Computed values

formula; symmetry; case; experimental value; functional; remark; result
MnPtS₄; P2/m, no. 10; two-dimensional crystal, 2L; -; LDA (VWN)+U; -; net moment 0.50 μB/atom
CoCuAl₂(110) surface; P4/mmm, no. 123; 6.1 Å thin film; -; DFT-LDA; -; net moment 0.00 μB/atom
schafarzikite-type NiSb₂O₄; -; -; -; PBEsol+U; not the ground state; largest spin moment on one atom 1.797 μB
RbBr; -; (001) film, about 10 Å thick, with Ag for the outermost Rb; -; rSCAN; -; computed band gap 1.87 eV
ordered Hf₀.₄Zr₀.₆S₂; -; Se incorporated on the S sublattice (SeS) (site 2 of 5) in a sheet, 1/20 substitution; -; r2SCAN meta-GGA; -; electron affinity 5.20 eV
Al₂NP; R3m, no. 160; -; -; DFT (PBEsol); -; lowest optical phonon at the zone centre (negative if imaginary) 146.9 cm⁻¹
α-SnSe; Pnma; -; SnSe (Fm-3m): volume 27.27 Å³/atom (diffraction); DFT-LDA; -; volume 25.7 Å³/atom
ordered AlAs₀.₅Sb₀.₅; P-4m2, no. 115; neutral Sb-on-As antisite defect (SbAs), 32-site supercell, all Δμ = 0 relative to the elemental phases; -; PBE+D3(BJ); doubtful: it includes the strain energy of another functional's geometry; defect formation energy 0.56 eV
Cd₂ZnTe₃(11-20) surface; P3m1, no. 156; 9.2 Å thin film; -; HSE06@PBE; -; ionization energy 5.76 eV
ordered Cd₀.₇₅Hg₀.₂₅S₀.₇₅Se₀.₂₅; P3m1, no. 156; neutral native Se interstitial (Seᵢ), calculated in a cell of 32 atoms; -; HSE06@PBE; -; "computed widest gap near the Fermi level 1.001 eV; computed gap between filled and empty levels 1.001 eV"
CaMgH₄(001) surface; P2₁/m, no. 11; 12.0 Å thin film; -; DFT (PBEsol); doubtful: it includes the strain energy of another functional's geometry; surface energy 0.33 J/m2
ordered Ba₀.₅Sr₀.₅RuO₃; Imm2, no. 44; N incorporated on the O sublattice (NO) (site 2 of 3), with 8.33% nitrogen; -; revPBE; -; "density of states within about 0.4 eV of the Fermi level 0.483 states/eV per atom; spin polarisation near the Fermi level -18.21 %; net spin moment of the cell 4.56 μB; largest spin moment on one atom 1.294 μB"
WSe2; -; neutral Se vacancy in a sheet, 36-atom cell; -; DFT (PBE); -; electron affinity 3.95 eV
NbWMo₂S₈; P-6m2, no. 187; -; -; GFN1-xTB (tight binding); -; bulk modulus 56 GPa
Re2B; I4/mcm; (101) surface, 8.7 Å film; -; WC; -; density of states within about 0.2 eV of the Fermi level 0.645 states/eV per atom
ordered W₀.₅Mo₀.₅Se₁.₅Te₀.₅; P3m1, no. 156; -; -; PBE+D3(BJ); -; volume 20.8 Å³/atom